Simulation summary

According to r2SCAN, a random alloy of Ba0.25Ca0.75Al4 (I4/mmm) has a volume per atom of 21.7 Å³/atom. At the r2SCAN level, a randomly substituted solid solution of HfxV1−xN (x = 0.25) (Fm-3m, cubic) shows a volume per atom of 9.8 Å³/atom. At the r2SCAN level, a randomly substituted solid solution of CrNbB3 (Cmcm, orthorhombic) shows a volume per atom of 9.2 Å³/atom. At the r2SCAN+U level, a random alloy of Fe0.5In1.5O3 (R-3c) shows a volume per atom of 12.1 Å³/atom. According to r2SCAN+rVV10, Tl4ThSe4 (C2/m, monoclinic) has a volume per atom of 31.1 Å³/atom. At the r2SCAN level, ScPtIn (P-62m, hexagonal) shows a volume per atom of 19.4 Å³/atom. At the r2SCAN level, a randomly substituted solid solution of Ti1.25Sc3.75Ge4 (Pnma, orthorhombic) (remark: The cell didn't keep the structure that is given, since it was strained by 7%, so its values are those of a distorted form) shows a volume per atom of 18.7 Å³/atom. According to r2SCAN+rVV10, a randomly substituted solid solution of CdSnxSi1−xAs2 (x = 0.35) (I-42d, tetragonal) has a volume per atom of 25.1 Å³/atom. At the r2SCAN level, Gd5Ru2O12 (C2/m, monoclinic) shows a volume per atom of 13.6 Å³/atom. At the r2SCAN level, TaVO5 (P21/c) shows a volume per atom of 16.3 Å³/atom. In experiments on TaVO5 (Pnma), the volume is 16.19 Å³/atom (diffraction). According to r2SCAN, a randomly substituted solid solution of Cu2MgSiSe1.5S2.5 (Pmn21, orthorhombic) has a volume per atom of 19.8 Å³/atom. At the r2SCAN level, Sr4Ga(CN2)N3 (P21/c) shows a volume per atom of 16.8 Å³/atom. Measurements on Sr4Ga(CN2)N3 (P21/c) find a volume of 16.73 Å³/atom (150 K, diffraction). According to r2SCAN+rVV10, ZrHTeI (R3m, rhombohedral) has a volume per atom of 23.0 Å³/atom. At the r2SCAN+rVV10 level, Ba2P2S6 (P21/c) shows a volume per atom of 25.5 Å³/atom. Measurements on it find a volume of 25.44 Å³/atom (diffraction). At the r2SCAN level, a randomly substituted solid solution of Cr1−xMox (x = 0.5) (Im-3m, cubic) shows a volume per atom of 14.3 Å³/atom. According to r2SCAN+rVV10, a randomly substituted solid solution of CdSe1−xTex (x = 0.1) (P63mc, hexagonal) has a volume per atom of 29.0 Å³/atom. According to r2SCAN, a random alloy of Cu2Zn0.5Mg0.5SiS4 (Pmn21) has a volume per atom of 18.3 Å³/atom. According to r2SCAN, a random alloy of In6W0.25Te0.75O12 (R-3) has a volume per atom of 12.3 Å³/atom. At the r2SCAN level, Cu3SbSe3 (Pnma, orthorhombic) shows a volume per atom of 20.7 Å³/atom. Measurements on Cu3SbSe3 (Pnma) find a volume of 20.70 Å³/atom (diffraction). At the r2SCAN level, a randomly substituted solid solution of Ta2.25V0.75B2 (P4/mbm, tetragonal) shows a volume per atom of 11.9 Å³/atom. At the r2SCAN level, BeSnAsP (Cc, monoclinic) shows a volume per atom of 21.0 Å³/atom. According to r2SCAN, AgZn2AlS4 (I-42m, tetragonal) has a volume per atom of 20.4 Å³/atom. According to r2SCAN, a randomly substituted solid solution of GdxBi1−xVO4 (x = 0.625) (I41/amd, tetragonal) has a volume per atom of 14.0 Å³/atom. According to r2SCAN+U, a randomly substituted solid solution of Sr3V1.25Ti0.75O7 (I4/mmm, tetragonal) has a volume per atom of 12.7 Å³/atom. At the r2SCAN+rVV10 level, a randomly substituted solid solution of BN1−xPx (x = 0.054) (P63/mmc, hexagonal) (remark: The cell didn't keep the structure that is given, since its atoms moved up to 1.3 Å from their sites, the atoms of one kind of site moved 0.44 Å together and it was strained by 11%, so its values are those of a distorted form; The semilocal gap was 0.07 eV narrower at other k-points than at the end members' valleys, so the gap is too wide by about that) shows a volume per atom of 9.9 Å³/atom. According to r2SCAN, a randomly substituted solid solution of W1−xVx (x = 0.5) (Im-3m, cubic) has a volume per atom of 14.6 Å³/atom. According to r2SCAN, a randomly substituted solid solution of Sc(Ru1−xMnx)2 (x = 0.75) (P63/mmc, hexagonal) has a volume per atom of 16.4 Å³/atom. According to r2SCAN, Mg4Ir7As6 (Im-3m, cubic) has a volume per atom of 15.7 Å³/atom. In the lab, Mg4Ir7As6 (Im-3m) shows a volume of 15.53 Å³/atom (diffraction). According to r2SCAN+rVV10, hafnium trisulfide (HfS3) (P21/m, monoclinic) has a volume per atom of 20.4 Å³/atom. At the r2SCAN level, α-cerium dicarbide shows a volume per atom of 15.5 Å³/atom. In the lab, it shows a volume of 16.21 Å³/atom (diffraction). According to r2SCAN+rVV10, a random alloy of Cd0.75Mg0.25GeAs2 (I-42d) has a volume per atom of 24.8 Å³/atom. At the r2SCAN level, Hf4TaC5 (R-3m, rhombohedral) shows a volume per atom of 12.2 Å³/atom.